First-principles data

ZnO [P4/nmm] was studied in LDA, where its volume equals 12.7 Å³/atom. In the lab, ZnO (P63mc) shows a volume of 11.90 Å³/atom (293 K, diffraction).
trigonal PtSe4Zr [P-3m1] was studied in vdW-DF-cx (remark: doubtful: it includes the strain energy of another functional's geometry), where its formation energy equals -0.85 eV/atom.
Ba3FeN3 [P63/m] (-1.5% biaxial strain in the (0001) plane) was studied in MACE-MPA-0 (machine-learned potential), where its energy relative to the unstrained cell equals 2.675 meV/atom and its mean in-plane stress, positive in tension equals -1.290 GPa.
Within PBE, tetragonal Al3Ga2P5 [I-4m2] (at 1.5 GPa) is found to have a volume of 20.5 Å³/atom.
Within PET-OMat-S (machine-learned potential), orthorhombic AsPTa2 [Imm2] (+4.5% shear strain between [010] and [100]) is found to have an energy relative to the unstrained cell of 19.21 meV/atom and a shear stress of 8.070 GPa.
Within PBEsol+D3, β-N4Sn3 is found to have a volume of 16.8 Å³/atom.
HfTaNb2N4 [Pmm2] (-1.5% biaxial strain in the (001) plane) was studied in LDA, where its longest distance from Nb to its first shell of neighbours equals 2.202 Å and its strain normal to the (001) plane equals 1.037 %.
Within r²SCAN, w-BN [P63mc] (+2% uniaxial strain along [0001]) is found to have a volume of 6.0 Å³/atom. When unstrained BN (F-43m) is measured, the volume is 5.91 Å³/atom (diffraction).
rhombohedral GeSi [R-3m] was studied in PBEsol, where its calculated smallest direct gap equals 0.856 eV.
hexagonal CRuZr [P-62m] was studied in r²SCAN (remark: doubtful: it includes the strain energy of another functional's geometry), where its formation energy equals -0.38 eV/atom.
orthorhombic CoFeNiPt [Pmmm] (+0.75% uniaxial strain along [010]) was studied in PBEsol, where its lattice constant a equals 3.578 Å, its lattice constant b equals 3.644 Å, its lattice constant c equals 3.687 Å, its density equals 12.73 g/cm³, its mean distance to the nearest neighbour equals 2.553 Å and its shortest distance from Ni to its first shell of neighbours equals 2.553 Å.
Within PBE, Li6F5Br [P2/m] (at 2 GPa) is found to have a volume of 10.8 Å³/atom.
tetragonal O6PbSrTi2 [P4/mmm] (at 5 GPa) was studied in r²SCAN (remark: doubtful), where its mean electron effective mass equals 0.65 m_e.
trigonal S4Se2Sn2Ti [P3m1] was studied in PBE+D3(BJ), where its volume equals 22.2 Å³/atom.
Cs3AlF6 [Fm-3m] was studied in PBE, where its formation energy equals -3.13 eV/atom.
rhombohedral FeLaO4Zn [R3m] (on the lattice of LuZnFeO4) was studied in PBEsol, where its mean distance to the nearest neighbour equals 1.928 Å and its mean distance from the La site to its 6 nearest neighbours equals 2.288 Å.
monoclinic Al2Ga4P3Sb3 [Pm] was studied in PBEsol, where its mean distance from the Sb site to its 4 nearest neighbours equals 2.601 Å.
Within PBEsol, monoclinic BaBiO3 [C2/m] is found to have a density of states within about 0.2 eV of the Fermi level of 0.037 states/eV per atom.
Within PBEsol, monoclinic As4Fe3Ni [Pm] (remark: doubtful) is found to have a density of states within about 0.2 eV of the Fermi level of 0.477 states/eV per atom.
Within PBE+D3(BJ), trigonal SeSnTe [P3m1] is found to have a lattice constant a of 4.120 Å, a lattice constant c of 5.494 Å, a density of 6.688 g/cm³, a mean distance to the nearest neighbour of 2.892 Å, a shortest distance from Te to its first shell of neighbours of 2.968 Å and a longest distance from Te to its first shell of neighbours of 3.201 Å.
Within PBE, tetragonal HfO8Ti2Zr [I-4] is found to have a density of 6.264 g/cm³, a mean distance to the nearest neighbour of 1.907 Å, a lattice constant a of 4.984 Å, a lattice constant c of 10.53 Å and a mean distance from the Ti site to its 4 nearest neighbours of 1.859 Å.
HfZrN2 [P-6m2] (-0.8% biaxial strain in the (0001) plane) was studied in PBE, where its density of states within about 0.2 eV of the Fermi level equals 0.259 states/eV per atom.
Within r²SCAN, stannite Cu2CdSnS4 [I-42m] is found to have a calculated band gap of 0.31 eV. Experimentally, Cu2CdSnS4 (I-42m) has a band gap of 1.37 eV.
monoclinic Hf3S4Se2 [Cm] (-1% biaxial strain in the (010) plane) was studied in PBE+D3(BJ), where its volume equals 22.1 Å³/atom.
Within PBE, orthorhombic HfSi2Ti [Pmc21] (-0.75% biaxial strain in the (001) plane) is found to have a density of states within about 0.2 eV of the Fermi level of 0.282 states/eV per atom, an energy relative to the unstrained cell of 1.661 meV/atom and a mean in-plane stress, positive in tension of -2.077 GPa.
Within PBE, orthorhombic BaHf2O6Sr [Amm2] is found to have a formation energy of -3.31 eV/atom.
trigonal Cu2GaInO4 [P-3m1] was studied in PBE (remark: without LO-TO splitting), where its highest zone-center phonon frequency equals 692 cm-1.
Within PBE, orthorhombic GeO8Sn3 [Pmmm] (+1.5% shear strain between [001] and [010]) is found to have a hole mass (harmonic mean over directions) of 1.812 m_e, an energy relative to the unstrained cell of 0.316 meV/atom and a shear stress of 0.578 GPa.
BaCaTiSnO6 [I-4] (on the lattice of BaSrTiSnO6) was studied in r2SCAN+rVV10, where its calculated smallest direct gap equals 3.273 eV.
Within PET-OMat-S (machine-learned potential), NaLiCu2Te2 [P-3m1] is found to have a formation energy of -0.51 eV/atom.
Within BLYP, a sheet of GaIn3Te4 (+1.5% biaxial strain in its plane) is found to have an ionization energy of 5.01 eV.
Within r²SCAN, monoclinic AlInN6Sc4 [C2/m] (+2% uniaxial strain along [001]) is found to have a lowest optical phonon at the zone centre (negative if imaginary) of 132.6 cm⁻¹, a mean electronic relative permittivity of 8.150 and a long-wavelength refractive index (mean over directions) of 2.855.